When trigonal AuInSb [P3m1] is calculated with DFT-HSE06, the theoretical electronic band gap is 0.0 eV.
We ran DFT-HSE06 on tetragonal Na₂InGaSe₄ [I-42m] and found that its theoretical electronic band gap is 1.8 eV.
When orthorhombic GaB₂As₂Sb [Imm2] is calculated with HSE12s, the theoretical electronic band gap is 0.0 eV.
When CsSnCl3 [I4/mcm] (on the lattice of CsSnBr3) is calculated with SCAN+rVV10, the theoretical electronic band gap is 1.5 eV. In experiments on unstrained CsSnCl3 (cubic perovskite, Pm-3m), the band gap is 2.83 eV (powder, 300 K, UV-visible diffuse reflectance).